When Sn₁₂Au₃Pd₈Ir (No. 10) is calculated with r2SCAN, the cell volume per atom is 21 Å^3/atom.
We ran r2SCAN on α-V₂Mg₂O₇ and found that its cell volume per atom is 12 Å^3/atom. Experiment gives V2Mg2O7 (P21/c) a volume of 11.74 Å³/atom (diffraction).
We ran r2SCAN on Y23CuAl8O48 (P1) and found that its cell volume per atom is 13 Å^3/atom.
When 10H-SiC (No. 156) is calculated with r2SCAN+rVV10, the cell volume per atom is 10 Å^3/atom. Experimentally, it has a volume of 10.34 Å³/atom (diffraction).
We ran r2SCAN+rVV10 on CsCuCd2Ga6Sn8Te8 (R-3m) and found that its cell volume per atom is 37 Å^3/atom.
When LaKTe₂ (No. 166) is calculated with r2SCAN+rVV10, the cell volume per atom is 38 Å^3/atom. As measured, it has a volume of 38.36 Å³/atom (diffraction).
When Nb₃Zr₂Hf₃N₈ (No. 229) is calculated with r2SCAN, the cell volume per atom is 11 Å^3/atom.
We ran HSE06 on Ca₃SiO (No. 166) and found that its cell volume per atom is 21 Å^3/atom. In the lab, Ca3SiO (Pnma) shows a volume of 20.98 Å³/atom (diffraction).
When SnMg₃₁Te₂₄S₈ (No. 35) is calculated with HSEsol, the cell volume per atom is 30 Å^3/atom.
When Pt₃GeBi₅ (No. 157) is calculated with r2SCAN+rVV10, the cell volume per atom is 25 Å^3/atom.
When Ba₂SeS (No. 166) is calculated with HSE06, the cell volume per atom is 35 Å^3/atom.
We ran r2SCAN on Zn₉InC₁₀N₂₀ (No. 1) (NM calculation) and found that its cell volume per atom is 13 Å^3/atom.